Computed values

According to rev-vdW-DF2, AgCu2Al (P-6m2) (at the lattice parameters of AgCu2Sn) has a density of states within about 0.2 eV of the Fermi level of 0.357 states/eV per atom.
According to DFT-PBEsol, body-centered cubic Na (+1.12% [110]/[001] shear strain) has a density of states within about 0.2 eV of the Fermi level of 0.459 states/eV per atom, a mean Fermi velocity of 10.70 10⁵ m/s, a Drude plasma energy (mean over directions) of 6.039 eV, a resistivity times mean free path, ρλ (mean over directions) of 13.93 10⁻¹⁶ Ω m², an energy relative to the unstrained cell of 0.034 meV/atom and a shear stress of 0.042 GPa. When unstrained Na (Im-3m) is measured, the plasma energy is 5.91 eV (from optical plasma edge, core polarisation neglected).
According to DFT-PBEsol, rutile RuO2 (pressurized to 1.5 GPa) has a density of states within about 0.2 eV of the Fermi level of 0.554 states/eV per atom, a Drude plasma energy (mean over directions) of 3.649 eV, a Drude plasma energy (in the basal plane) of 3.653 eV, a Drude plasma energy (along c) of 3.641 eV, a resistivity times mean free path, ρλ (mean over directions) of 11.73 10⁻¹⁶ Ω m² and a resistivity times mean free path, ρλ (in the basal plane) of 12.00 10⁻¹⁶ Ω m². Measurements on RuO2 (P42/mnm) at ambient pressure find a plasma energy of 5.22 eV (Drude term of Drude-Lorentz fit, bulk) and a plasma energy of 3.16 eV (in the basal plane, reflectivity).
According to DFT-PBE, MAX-phase Nb2GaC has a density of states within about 0.2 eV of the Fermi level of 0.424 states/eV per atom.
According to DFT-PBE, Al2NbRu3 (P4/mmm) has a density of states within about 0.2 eV of the Fermi level of 0.399 states/eV per atom.
At the WC level, hcp Hf (P6_3/mmc) shows a density of states within about 0.2 eV of the Fermi level of 0.795 states/eV per atom and a mean Fermi velocity of 3.930 10⁵ m/s.
At the MS2 level, B2 TiRu (Pm-3m) shows a density of states within about 0.2 eV of the Fermi level of 0.226 states/eV per atom and a mean Fermi velocity of 7.360 10⁵ m/s.
According to DFT-PBE, TaHf2C3 (P-3m1) (at the lattice parameters of TaNb2C3) has a density of states within about 0.2 eV of the Fermi level of 0.222 states/eV per atom.
At the DFT-PBEsol level, omega-phase Ti (ε_[1-100] = -0.5%, uniaxial) shows a density of states within about 0.2 eV of the Fermi level of 0.946 states/eV per atom, a mean Fermi velocity of 2.331 10⁵ m/s, a Drude plasma energy (mean over directions) of 3.302 eV, a resistivity times mean free path, ρλ (mean over directions) of 13.72 10⁻¹⁶ Ω m², an energy relative to the unstrained cell of 0.228 meV/atom and a uniaxial stress, positive in tension of -0.825 GPa. Experiment gives unstrained Ti (P63/mmc) a plasma energy of 2.52 eV (Drude fit by eye to infrared optical constants).
According to SCAN, B2 ScCu has a density of states within about 0.2 eV of the Fermi level of 0.631 states/eV per atom and a mean Fermi velocity of 5.369 10⁵ m/s.
According to LAK, ordered Ga0.5Al0.5As (R-3m) has a density of states within about 0.2 eV of the Fermi level of 0.464 states/eV per atom and a mean Fermi velocity of 7.239 10⁵ m/s.
According to DFT-PBEsol, antiperovskite MgCNi3 ((001)-plane biaxial strain: -1%) has a density of states within about 0.2 eV of the Fermi level of 0.858 states/eV per atom, a Drude plasma energy (mean over directions) of 3.397 eV, a Drude plasma energy (in the basal plane) of 3.408 eV, a Drude plasma energy (along c) of 3.375 eV, a resistivity times mean free path, ρλ (mean over directions) of 10.93 10⁻¹⁶ Ω m² and a resistivity times mean free path, ρλ (in the basal plane) of 10.95 10⁻¹⁶ Ω m². Experiment gives unstrained MgCNi3 (Pm-3m) a plasma energy of 2.11 eV (polycrystal, 300 K, Drude-Lorentz fit to infrared conductivity).
At the DFT (LDA) level, B2 RuZr (Pm-3m) shows a density of states within about 0.2 eV of the Fermi level of 0.322 states/eV per atom and a mean Fermi velocity of 6.670 10⁵ m/s.
At the DFT-PBEsol level, orthorhombic PtSi (Pnma) shows a density of states within about 0.2 eV of the Fermi level of 0.225 states/eV per atom, a shear modulus (Hill average) of 76.23 GPa, a Young's modulus (Hill average) of 202.6 GPa, a Poisson's ratio (Hill average) of 0.329, a longitudinal speed of sound in a polycrystal of 4.899 km/s and a transverse speed of sound in a polycrystal of 2.475 km/s.
According to DFT (r2SCAN), Hf2Au (I4/mmm) ((001)-plane biaxial strain: +1.6%) has a density of states within about 0.2 eV of the Fermi level of 0.355 states/eV per atom, a mean Fermi velocity of 4.838 10⁵ m/s, a Drude plasma energy (mean over directions) of 3.637 eV, a Drude plasma energy (in the basal plane) of 3.914 eV, a Drude plasma energy (along c) of 3.009 eV and a resistivity times mean free path, ρλ (mean over directions) of 22.91 10⁻¹⁶ Ω m².
At the DFT (LDA) level, Ta2VN3 (P-6m2) (at the lattice parameters of Ta2NbN3) shows a density of states within about 0.2 eV of the Fermi level of 0.082 states/eV per atom.
According to AM05, gray tin (Sn) has a density of states within about 0.2 eV of the Fermi level of 0.065 states/eV per atom.
At the DFT-PBEsol level, WMoNSi (Pmm2) (at the lattice parameters of WMoCSi) shows a density of states within about 0.2 eV of the Fermi level of 0.453 states/eV per atom, a mean Fermi velocity of 4.000 10⁵ m/s, a Drude plasma energy (mean over directions) of 4.297 eV and a resistivity times mean free path, ρλ (mean over directions) of 12.65 10⁻¹⁶ Ω m².
According to DFT (LDA), MoCoCu2 (P4mm) has a density of states within about 0.2 eV of the Fermi level of 0.730 states/eV per atom and a mean Fermi velocity of 3.182 10⁵ m/s.
According to DFT (r2SCAN), RuIrPtCu (P3m1) has a density of states within about 0.2 eV of the Fermi level of 0.968 states/eV per atom, a mean Fermi velocity of 4.244 10⁵ m/s, a shear modulus (Hill average) of 102.5 GPa, a Young's modulus (Hill average) of 272.7 GPa, an elastic constant C11 of 490.4 GPa and an elastic constant C12 of 178.8 GPa.
According to RPBE, W (Im-3m) has a density of states within about 0.2 eV of the Fermi level of 0.438 states/eV per atom and a mean Fermi velocity of 7.936 10⁵ m/s.
At the LDA (VWN) level, NiB (Cmcm) (at 3 GPa) shows a density of states within about 0.2 eV of the Fermi level of 0.278 states/eV per atom and a mean Fermi velocity of 4.839 10⁵ m/s.
At the DFT-PBE level, Ti2RuAl5 (P4/mmm) (at the lattice parameters of W2RuAl5) shows a density of states within about 0.2 eV of the Fermi level of 0.813 states/eV per atom.
At the PBEsol+D3(BJ) level, Na2In (I4/mcm) (remark: doubtful) shows a density of states within about 0.2 eV of the Fermi level of 0.378 states/eV per atom.